Sr3Bi2Se6 (R-3m) by HSE06+D3(BJ) → calculated lowest direct bandgap 1.279 eV
MgZn2O3 (P-3m1) by DFT-HSE06 → calculated lowest direct bandgap 3.598 eV; vs experiment: MgZn2O3 (alloy, P63mc): band gap 3.99 eV (film, optical transmission)
ordered Cd$_{0.25}$Zn$_{0.75}$Se (P3m1, trigonal), at the lattice parameters of CdZn$_{3}$S$_{4}$ by HISS+SOC → calculated lowest direct bandgap 2.646 eV; vs experiment: Cd0.25Zn0.75Se (alloy, F-43m): band gap 2.46 eV (film, 15 K, photoluminescence)
SnSi3O8 (C2/m), on the lattice of GeSi3O8 by DFT-r2SCAN → calculated lowest direct bandgap 5.430 eV
Mg$_{3}$Te$_{2}$S (Cc, monoclinic), +0.75% (001) biaxial strain by M05-2X → calculated lowest direct bandgap 5.107 eV
Na$_{2}$In$_{2}$S$_{3}$Se (C2, monoclinic), at the lattice parameters of Ag$_{2}$In$_{2}$S$_{3}$Se by r²SCAN+SOC → calculated lowest direct bandgap 2.590 eV; vs experiment: unstrained NaInS1.5Se0.5 (alloy, R-3m): band gap 2.89 eV (optical reflectance)
GaAl2N3 (P3m1), at 4.5 GPa by r²SCAN0 → calculated lowest direct bandgap 5.582 eV; vs experiment: GaAl2N3 (alloy, P63mc): band gap 4.87 eV (film, optical transmittance and reflectance)
Li2Au2SnPbO4 (C2) by DFT-HSE06 → calculated lowest direct bandgap 2.130 eV, harmonic average of the effective mass of holes over crystal directions 0.553 m_0
MgGeP$_{2}$ (P-4m2, tetragonal) by DFT-r2SCAN → calculated lowest direct bandgap 0.591 eV; vs experiment: MgGeP2 (sphalerite, F-43m): band gap 2.0 eV
AgTlI$_{2}$ (I4/mcm, tetragonal), P = 2 GPa by DFT-HSE06 → calculated lowest direct bandgap 1.932 eV
YTaN$_{2}$O (Fmm2, orthorhombic) by DFT-HSE06 → calculated lowest direct bandgap 2.890 eV; vs experiment: YTaN2O (alloy, Pnma): band gap 2.1 eV (diffuse reflectance)
NaGaIn$_{2}$Cl$_{6}$ (R-3, rhombohedral) by optB88-vdW → calculated lowest direct bandgap 2.637 eV
ordered In$_{0.2}$Al$_{0.8}$P (R3m, rhombohedral), at the lattice parameters of InGa$_{4}$P$_{5}$ by DFT-HSE06 → calculated lowest direct bandgap 2.833 eV
MgAg$_{2}$SiS$_{4}$ (I-4, tetragonal) by DFT-HSE06 → calculated lowest direct bandgap 3.184 eV, harmonic average of the effective mass of holes over crystal directions 1.056 m_0, shear modulus (VRH average) 18.62 GPa, modulus of elasticity (Hill average) 50.56 GPa, C$_{11}$ 76.97 GPa, C$_{12}$ 49.78 GPa
SnPb$_{3}$F$_{4}$Br$_{4}$ (Cm, monoclinic) by DFT-HSE06 → calculated lowest direct bandgap 3.327 eV
Al$_{5}$C$_{3}$N (P6$_{3}$mc, hexagonal), +3% (10-10) biaxial strain by HSE12s → calculated lowest direct bandgap 2.423 eV
BaS$_{3}$ (P-42$_{1}$m, tetragonal) by PBE0 → calculated lowest direct bandgap 3.175 eV; vs experiment: BaS3 (P-421m): optical gap 2.6 eV (give or take 0.1, at room temperature, from a Tauc plot of transmittance, on a polycrystalline film)
NaICl$_{2}$ (P6$_{3}$/mmc, hexagonal) by DFT-HSE06 → calculated lowest direct bandgap 2.435 eV, harmonic average of the effective mass of holes over crystal directions 1.231 m_0
In$_{3}$BP$_{3}$Sb (Amm2, orthorhombic) by TASK → calculated lowest direct bandgap 0.947 eV
AlN (Fm-3m), at 5 GPa by DFT-HSE06 → calculated lowest direct bandgap 7.588 eV; vs experiment: AlN (F-43m): smallest direct gap 5.93 eV (film, spectroscopic ellipsometry)
weberite-type La3TaO7 (Cmcm), -1% uniaxial strain along [100] by r²SCAN+D3(BJ)+SOC → calculated lowest direct bandgap 4.056 eV; vs experiment: unstrained La3TaO7 (orthorhombic weberite, Cmcm): band gap 4.6 eV
Fr$_{6}$Te$_{2}$SeS (P3, trigonal) by DFT-HSE06 → calculated lowest direct bandgap 2.360 eV
ZrSe$_{2}$ (R-3m, rhombohedral), +1.5% (0001) biaxial strain by BEEF-vdW → calculated lowest direct bandgap 1.158 eV; vs experiment: unstrained ZrSe2 (P-3m1): smallest direct gap 1.61 eV
Al$_{2}$TeSe$_{4}$ (I4/m, tetragonal), -1% (001) biaxial strain by DFT-HSE06 → calculated lowest direct bandgap 2.639 eV